PBE+D3(BJ) gives SSb$_2$Te$_2$ in R3m, #160 (biaxial ε$_∥$ = +2.25%, (0001) plane) a cell length a of 4.238 Å, a cell length c of 27.94 Å, a mass per unit volume of 6.084 g cm⁻³, an average nearest-neighbor distance of 2.921 Å, a shortest Sb nearest-neighbour distance of 2.757 Å and a first-shell Sb bond distance (max.) of 3.206 Å.
DFT-LDA gives an ultrathin sheet of cadmium iodide (CdI$_2$) (ε$_{biax}$ = -0.8% in plane) an ionization potential of 6.41 eV.
optB86b-vdW predicts that rock-salt TiC in Fm-3m has a density of electronic states g(E) within roughly 0.2 eV on either side of the Fermi level of 0.150 states/eV per atom.
rSCAN predicts that As$_5$B$_4$In in R3m, #160 has a density of electronic states g(E) within roughly 0.2 eV on either side of the Fermi level of 0.191 states/eV per atom.
HSE06@PBE predicts that an ultrathin sheet of antimony telluride (Sb$_2$Te$_3$) has a calculated lowest direct bandgap of 1.143 eV.
AM05 predicts that CdZn2Te3 in C222 (remark: doubtful: the gap is so narrow that the bands may be inverted) has a hole effective mass m$_h$* harmonically averaged over directions of 0.259 mₑ.
GGA-PBEsol gives AlN$_8$Sc$_4$Y$_3$ in Pmmm, #47 a heat of formation of -1.76 eV atom⁻¹.
PBE+D3(BJ) gives CuP$_2$SbSe$_6$ in P-31c, #163 (biaxial ε$_∥$ = -0.8%, (11-20) plane) (remark: doubtful) a hole effective mass m$_h$* harmonically averaged over directions of 0.390 mₑ.
DFT-LDA gives AlIn$_3$N$_2$Sb$_2$ in Cmm2, #35 (3 GPa) an atomic volume of 20.7 Å3/atom.
revPBE gives ScGaO3 in R32 a heat of formation of -2.51 eV atom⁻¹.
GGA-PBE gives GaInN$_2$ in P3m1, #156 (P3m1-ordered, unlike-pair fraction 38%) a calculated VBM–CBM gap of 0.31 eV. In experiments on In0.5Ga0.5N (alloy, wurtzite, P63mc), the band gap is 1.75 eV (film, 295 K, optical absorption).
GGA-PBE gives wurtzite GaN in P63mc (+2.4% biaxial strain in the (10-10) plane) a ΔE vs. the undeformed cell of 14.45 meV/atom and an average in-plane stress (tensile positive) of 8.072 GPa.